Calculated properties

As measured, NiSi (Pnma) has a volume of 12.09 Å³/atom (diffraction).
Task: estimate the B3LYP result for B31 NiSi.
Answer: V/N 12.3 Å³ per atom

In the lab, AgSe2Tl (P-31m) shows a volume of 28.01 Å³/atom (diffraction).
Q: What does SCAN give for AgSe₂Tl (No. 162)?
A: The V/N is 28.1 Å³ per atom.

Experiment gives S4Tl3V (I-43m) a volume of 26.41 Å³/atom (diffraction).
Task: estimate the r²SCAN result for S₄Tl₃V (No. 217).
Answer: V/N 27.3 Å³ per atom

Experiment gives Br3Ga (P21/c) a volume of 32.76 Å³/atom (diffraction).
Q: What does OFR2 give for Br₃Ga (No. 14)?
A: The V/N is 32.0 Å³ per atom.